compound & symmetry & case & observed & theory & result \\
\hline
Sc2Se2Te & Immm & at 1 GPa & - & CAM-B3LYP & calculated direct band gap 4.744 eV \\
rhombohedral ordered In0.2Al0.8P0.8Sb0.2 & R3m & under uniaxial strain of +1.5% in the [11-20] direction & - & M08-HX & calculated direct band gap 3.629 eV \\
Zn3PBrI2 & Pm & - & - & HISS+SOC & calculated direct band gap 3.249 eV \\
Sn2Ge3SiN8 & R3m & +0.75% uniaxial strain along [0001] & - & GGA-PBEsol & calculated direct band gap 1.432 eV \\
Ga4AlSb4As & Imm2 & - & - & HSE06 & calculated direct band gap 0.923 eV; direction-averaged hole mass mh (harmonic mean) 0.113 m_e \\
K6OTe2 & P-3m1 & - & - & GW (G₀W₀@PBEsol) & calculated direct band gap 2.687 eV \\
MgGa2Se4 & Fd-3m & on the lattice of MgSc2Se4 & unstrained MgGa2Se4 (defect chalcopyrite-like, tetragonal, I-4): band gap = 2.96 eV (powder, 300 K, UV-Vis-NIR diffuse reflectance) & LDA & calculated direct band gap 0.388 eV \\
KNbO3 & Amm2 & +3.38% shear strain between [001] and [100] & - & GGA-PBEsol & calculated direct band gap 2.911 eV \\